Calculated properties

r2SCAN+rVV10 run on niobium oxide dichloride (NbOCl2) (C2, no. 5), (100) face finished: γ_surf = 0.12 J/m^2
Boltzmann equation in the hybrid HSE06, with Se's mass set to 32.1 run on ordered BeSe0.25S0.75 (P-43m, no. 215), temperature: 300, mass of: Se, mass: 32.1 finished: proportion of lattice thermal conductivity due to interband phonon tunnelling at 300 K (Boltzmann transport, HSE06, modified mass for one element) = 1.06 %, HSE06-BTE ratio of four-phonon to total scattering for heat-conducting modes at T = 300 K, with the mass of one atomic species altered = 5.0 %, phonon mean free path at 50% cumulative lattice thermal conductivity at 300 K (BTE, HSE06, one element's mass changed) = 200.4 nm, a-axis lattice thermal conductivity at 300 K (BTE, HSE06, atomic mass of one element modified) = 128.34 W m-1 K-1, κ_L along b at 300 K (BTE, HSE06, one element's mass modified) = 128.34 W m-1 K-1, κ_lat,c (300 K, BTE, HSE06, mass substitution on one element) = 128.34 W m-1 K-1
TASK run on AgIn2AsS2 (Cmc2_1, no. 36) finished: theoretical E_gap = 1.19 eV
r²SCAN run on Ga3PTe3 (Pc, no. 7) finished: modulus of rigidity = 29 GPa, modulus of elasticity in tension = 72 GPa
r²SCAN run on tungsten osmium aluminum germanide (WOs2Al3Ge2) (P4/mmm, no. 123), (111) face finished: work function Φ = 4.66 eV
HSE06 with spin-orbit coupling where it matters, averaged at 300 K, over all directions run on ZnAlAsSe (Pmn2_1, no. 31) finished: HSE06 mean hole effective mass m_h* = 0.48 m₀
r²SCAN run on MgBeSi2C3 (P63/mmc), (10-10) surface finished: work function Φ = 3.85 eV
r2SCAN+rVV10 run on MoAs2Te2 (P3m1, no. 156) finished: cell volume per atom = 25.9 Å^3/atom
r²SCAN run on PbZr2SnSe6 (R-3) finished: density = 5.31 g/cc, decomposition energy (negative if stable) = 63 meV/atom, cohesive energy E_c = 4.38 eV atom⁻¹
r2SCAN+rVV10 run on Ba3Al3Ge2Si (P-62m, no. 189) finished: cell volume per atom = 27.9 Å^3/atom
r²SCAN run on strontium zirconium oxide (Sr2Zr7O16) (P-1, no. 2) (remark: without LO-TO splitting) finished: highest phonon wavenumber at q = 0 (without LO–TO splitting) = 745 cm^-1
DD-r2SCANH with spin-orbit coupling run on Na2SbAsSe4 (P1, no. 1) finished: offset of the lowest direct gap above the band gap computed with DD-r²SCANH = 0.00 eV
r²SCAN run on Mg5Ga6O14 (P-1) finished: modulus of rigidity = 104 GPa, modulus of elasticity in tension = 261 GPa
phonons alone in r2SCAN, at 300 K run on Y-Pa-Ru compound Y2PaRu2 (C2/c, no. 15) finished: electronic mean free path ℓ at T = 300 K calculated with r²SCAN = 1.0 nm
r2SCAN+U run on TiTaO4 (I41md) finished: largest atom-resolved magnetic moment = 0.68 μB, spontaneous magnetization = 0.00 T, energy gain of the FM state over the most stable alternative spin configuration = -2 meV per magnetic atom
harmonic phonons in HSE06 (as a correction to r2SCAN's) run on protactinium niobium oxide (PaNbO5) (C2/m, no. 12), element: O finished: 1D u_rms (O, 0 K, HSE06) = 0.0646 Å
HSE06 run on sodium thallium scandium fluoride (NaTl2ScF6) (Fm-3m, no. 225) finished: theoretical E_g (direct) = 5.72 eV
HSE06+D3 run on SmSbS3 (Pnma, no. 62) finished: formation enthalpy = -1.31 eV atom⁻¹
r²SCAN run on rubidium tin oxide (Rb2Sn2O3) (Pnma, no. 62) finished: cell volume per atom = 25.7 Å^3/atom [lab value: Rb2Sn2O3 (R-3m): volume 23.07 Å³/atom (diffraction)]
r2SCAN+rVV10 run on silver telluride (Ag2Te3) (R-3m, no. 166) finished: cell volume per atom = 25.4 Å^3/atom
r²SCAN run on zinc manganese sulfide (ZnMnS2) (P-4m2, no. 115), (001) face finished: γ_surf = 0.73 J/m^2
AMSET without the carriers' screening of phonons (r2SCAN's bands fitted to HSE06's, with spin-orbit coupling) run on K-Ba-Bi compound KBaBi (Pnma, no. 62), temperature: 600, bands: hse06, carriers: electrons, doping: 19 finished: S (AMSET, n_e = 10¹⁹ cm⁻³, T = 600 K) = -148 μV/K, AMSET power factor at 600 K and optimal electron doping = 2.3 μW/(cm K²), AMSET power factor at 600 K and optimal electron doping along the most favourable axis = 3.2 μW/(cm K²), n-type power factor anisotropy at 600 K (AMSET, best-axis peak over worst-axis value at the same doping) = 3.5, maximum n-type thermoelectric figure of merit at 600 K for an assumed κ_L = 0.12
HSE06 run on magnesium vanadium oxide (Mg4V2O9) (P-3c1, no. 165) finished: lattice thermal conductivity κ_a at 300 K (Boltzmann transport, HSE06 hybrid functional) = 4.56 W m-1 K-1, lattice thermal conductivity κ_b at 300 K from HSE06 BTE calculations = 4.56 W m-1 K-1, HSE06 lattice thermal conductivity κ_lat in the c direction at 300 K from the phonon Boltzmann equation = 5.42 W m-1 K-1, MFP below which phonons contribute 50% of κ_lat at 300 K (HSE06, BTE) = 22.4 nm, directionally averaged lattice thermal conductivity κ_L of the isotopically pure crystal at 300 K from the HSE06 phonon BTE = 4.87 W m-1 K-1, HSE06-BTE ratio of four-phonon to total scattering for heat-conducting modes at T = 300 K = 13.1 %
HSE06 run on BaSr2Ge3O9 (P-1, no. 2) finished: lattice thermal conductivity (LTC) along the highest-LTC direction, HSE06-BTE, 300 K = 1.60 W m-1 K-1